DFT results

PtPd2Ni4 in #160, nonmagnetic calculation by DFT (r2SCAN) => DOS near EF (about ±0.4 eV) 1.996 states/eV per atom
NbMo2CrN4 in P3m1, P3m1 order with 14% unlike pairs by DFT (r2SCAN) => DOS near EF (about ±0.4 eV) 0.549 states/eV per atom, energy measured from that of the P3m1 ordering with an unlike-pair fraction of 9% -3.367 meV atom⁻¹
W2MoSiC4 in #156, P3m1 ordered phase, 30% dissimilar pairs by optB88-vdW => DOS near EF (about ±0.4 eV) 0.524 states/eV per atom
Ir4Pt6Ni2CuAu3 in #1, P = 3 GPa by optB88-vdW => DOS near EF (about ±0.4 eV) 1.159 states/eV per atom
Cr3WB4 in #7, biaxially strained by +1.2% in the (001) plane by MGGAC => DOS near EF (about ±0.4 eV) 0.545 states/eV per atom
Fe2RuNi2Cu in C2, spins up-up-down by vdW-DF2 => DOS near EF (about ±0.4 eV) 1.254 states/eV per atom, spin polarization near the Fermi level -3.56 %, largest local spin magnetic moment μ_spin 2.857 μB
Sb2AsTe in C2/m, +4.5% shear strain between [010] and [100] by DFT-PBEsol => DOS near EF (about ±0.4 eV) 0.545 states/eV per atom, elastic strain energy 3.957 meV atom⁻¹, τ_shear 0.954 GPa
In8Ge3 in #12 by vdW-DF-C09 (remark: doubtful) => DOS near EF (about ±0.4 eV) 0.423 states/eV per atom
Sc8C2N2Se3S in #12, biaxially strained by -1.5% in the (001) plane by MS0 => DOS near EF (about ±0.4 eV) 0.259 states/eV per atom
Nb2VN3 in Cm, +2.4% uniaxial strain along [100], other dimensions held by DFT-PBEsol => DOS near EF (about ±0.4 eV) 0.298 states/eV per atom, elastic strain energy 10.61 meV atom⁻¹, longitudinal stress in uniaxial tension (+) or compression (−) 14.38 GPa
V4WCr3N4 in #38, lattice fixed to that of Nb4WCr3N4 by WC => DOS near EF (about ±0.4 eV) 0.700 states/eV per atom
VSn2PtSe8 in P3m1 by rVV10 => DOS near EF (about ±0.4 eV) 0.381 states/eV per atom, spin polarization near the Fermi level 56.87 %, largest local spin magnetic moment μ_spin 1.530 μB
HfCrAl6 in P4/mmm, spins parallel by SOGGA => DOS near EF (about ±0.4 eV) 0.429 states/eV per atom, spin polarization near the Fermi level 6.09 %, largest local spin magnetic moment μ_spin 1.876 μB
C8H8O2Te2 in #2, P = 1.5 GPa by r2SCAN+D3(BJ)-ATM+SOC => DOS near EF (about ±0.4 eV) 0.086 states/eV per atom
Zr2Pt2Te3Se5 in Pm, +0.8% uniaxial strain along [010] by rev-vdW-DF2 => DOS near EF (about ±0.4 eV) 0.260 states/eV per atom, elastic strain energy 0.450 meV atom⁻¹, longitudinal stress in uniaxial tension (+) or compression (−) 0.738 GPa
Mn2AlB2 MAB phase in #65, parallel spin alignment by OFR2 => DOS near EF (about ±0.4 eV) 0.508 states/eV per atom, spin polarization near the Fermi level 18.35 %, largest local spin magnetic moment μ_spin 0.371 μB [expt.: Mn2AlB2 (Cmmm): ordered moment = 0.71 μB (for Mn, at 1.6 K, by neutron diffraction)]
Y6AlN7 in #139, lattice fixed to that of Sc6AlN7 by DFT-PBEsol => DOS near EF (about ±0.4 eV) 0.115 states/eV per atom
Sc4Mn2Fe2Si3Ge in #6, +3% (010) biaxial strain, out-of-plane dimension fixed by hybrid DFT (HSE06) => DOS near EF (about ±0.4 eV) 0.314 states/eV per atom, spin polarization near the Fermi level -47.49 %, largest local spin magnetic moment μ_spin 4.050 μB
ordered Si1.5Sn0.5C in #156, +1.5% (0001) biaxial strain, out-of-plane dimension fixed by DFT-PBEsol => DOS near EF (about ±0.4 eV) 0.126 states/eV per atom, elastic strain energy 6.137 meV atom⁻¹, average in-plane stress (tensile positive) 4.174 GPa
Ir3NiSi2 in P-4m2 by DFT-PBEsol => DOS near EF (about ±0.4 eV) 0.621 states/eV per atom
Pu3Sn in #99, biaxially strained by +1% in the (100) plane by DFT (r2SCAN) => DOS near EF (about ±0.4 eV) 1.798 states/eV per atom, largest local spin magnetic moment μ_spin 5.447 μB, elastic strain energy 0.169 meV atom⁻¹, average in-plane stress (tensile positive) 0.641 GPa
Sr3Nb2TiO9 in P-3m1 by HISS => DOS near EF (about ±0.4 eV) 0.187 states/eV per atom
Fe7Cr6 in R-3m by DFT (r2SCAN) (remark: doubtful) => DOS near EF (about ±0.4 eV) 0.992 states/eV per atom, spin polarization near the Fermi level -0.62 %, largest local spin magnetic moment μ_spin 2.234 μB
HfRhP in #62 by optB86b-vdW => DOS near EF (about ±0.4 eV) 0.226 states/eV per atom